TaTi4Hf [P6/mmm, no. 191] by PBEsol, Reuss's bound at 300 K -> PBEsol-calculated K_Reuss at 300 K 129 GPa
Pb2BaCl6 [P-62m, no. 189] by an optimally tuned hybrid with spin-orbit coupling -> calculated band gap 4.61 eV
MoO3·2H2O [P21, no. 4] by HSE06 -> calculated band gap 3.40 eV
CoLa7I12 [P-1, no. 2] by r2SCAN -> E_form -1.52 eV per atom
HgAu3Lu2 [P4mm, no. 99] by r2SCAN -> E_form -0.79 eV per atom
BaAuH2 [I4/mcm] by a learned potential, on a structure that the potential relaxed and DFT didn't -> volume of the MLFF-optimized structure without DFT optimization 16.71 A^3/atom, ΔEf with both energy and relaxation from an ML potential instead of DFT -0.396 eV per atom, machine-learned force field energy above the hull of competing phases (MLFF-optimised geometry, not optimised by DFT) 96 meV atom⁻¹
TcKO3 [Pm-3m, no. 221], wavelength: 633, thickness: 20 by PBEsol -> lowest of the three principal plasma energies 5.61 eV, photon-energy span of the optically clear window above the lowest-lying plasmon mode 0.59 eV, spectral reflectance at 633 nm 64 %, plasmonic quality factor −ε1/ε2 at 633 nm 2.09, lightness index L* 43, a* (CIE 1976 L*a*b*) 64
Al2N3H3 [Imm2, no. 44] by HSE06 -> mean atomic volume 9.1 A^3/atom
Sn2SrAs2 [R-3m, no. 166] by PBE -> density 5.49 g/cm3, formation energy with respect to competing phases -45 meV atom⁻¹, cohesive energy 3.33 eV per atom, total DOS at the Fermi energy 0.03 per eV per atom
A15 PtNb3 [Pm-3n, no. 223] by anisotropic Eliashberg theory in PBEsol -> anisotropic Eliashberg Tc 18.0 K; vs experiment: superconducting temperature 10.9 K (A15)
NbBa2O2F5 [Cc, no. 9] by r2SCAN -> density 5.13 g/cm3, formation energy with respect to competing phases 6 meV atom⁻¹, cohesive energy 5.81 eV per atom
TeO2 (tellurium(IV) oxide) [P21/c, no. 14] by r2SCAN -> optical dielectric constant 4.79; vs experiment: TeO2 (alpha, tetragonal paratellurite, P41212): electronic permittivity 5.38 (single crystal, along c, 300 K, FT-IR reflectance)
MoPoTe2 [Pmm2, no. 25] by r2SCAN+rVV10 -> density 7.90 g/cm3, formation energy with respect to competing phases 94 meV atom⁻¹, cohesive energy 3.51 eV per atom, total DOS at the Fermi energy 0.32 per eV per atom
Au2PdO4 [P4/m, no. 83] by r2SCAN -> calculated minimum direct energy gap 0.77 eV
SnPdTh [P-62m, no. 189] by r2SCAN -> calculated band gap 0.00 eV
Ti7Rh9 [Cmm2] by r2SCAN, from the Fermi surface -> mean free-carrier plasma frequency ωpl 3.05 eV
TlLa3N [Pm-3m, no. 221] by r2SCAN -> mean atomic volume 27.1 A^3/atom
Li2B3N3Br2 [P321, no. 150] by r2SCAN+rVV10 -> mean atomic volume 15.9 A^3/atom
Ba2ReO5(CN) [Pm] by r2SCAN+rVV10 -> density 5.44 g/cm3, formation energy with respect to competing phases 209 meV atom⁻¹, cohesive energy 5.92 eV per atom
Ni5Ti3P4 [Pm, no. 6] by r2SCAN -> Fermi velocity (RMS average) 1.52 10⁵ m/s
NbNi4Ga3 [Im-3m] by r2SCAN -> E_form -0.26 eV per atom
GaCuLi2Sb2 [P-4m2, no. 115] by HSE06 -> density 5.43 g/cm3, formation energy with respect to competing phases 17 meV atom⁻¹
beta-WB [Cmcm] by isotropic Eliashberg theory in PBEsol -> superconducting critical temperature Tc from the isotropic Eliashberg equations 5.4 K; vs experiment: superconducting temperature 2.8 K (by magnetic measurements)
CaY2SnC [P4/mmm] by r2SCAN -> E_form -0.69 eV per atom
Sr2LiGe3 [P6/mmm, no. 191] by r2SCAN -> density 4.44 g/cm3, formation energy with respect to competing phases 27 meV atom⁻¹, cohesive energy 3.42 eV per atom, total DOS at the Fermi energy 0.37 per eV per atom
ZrGe (zirconium monogermanide) [Cmcm, no. 63] by PBEsol -> mean linear thermal expansion coefficient at 300 K (full QHA, PBEsol) 9.8 ppm/K, fraction of the positive contribution to thermal expansion canceled by modes with negative Grüneisen parameters at 300 K (PBEsol) 0.0 %
PtI2 (platinous iodide) [C2/m, no. 12] by r2SCAN+D4 -> E_form -0.14 eV per atom; vs experiment: PtI2 (phase not stated): formation enthalpy -17 kJ/mol, or -0.0587 eV/atom (298.15 K)
Sc2(CN2)3 (scandium carbodiimide) [C2/m, no. 12], gap: own, wavelength: 589, thickness: 500 by r2SCAN -> birefringence at 589 nm 1.065, Abbe number 10.4
Ga4FeAs4Se [Cm, no. 8] by r2SCAN+rVV10 -> E_form -0.38 eV per atom
PdLiH [P4/mmm, no. 123] by PBEsol -> mean atomic volume 9.7 A^3/atom
Ca3Li2N6 [P63/mcm, no. 193] by r2SCAN+rVV10, from the optical spectrum -> ħω_p (Drude) 2.72 eV
cotunnite-type tin dichloride by optB86b-vdW -> net magnetic moment μ 0.00 μB/atom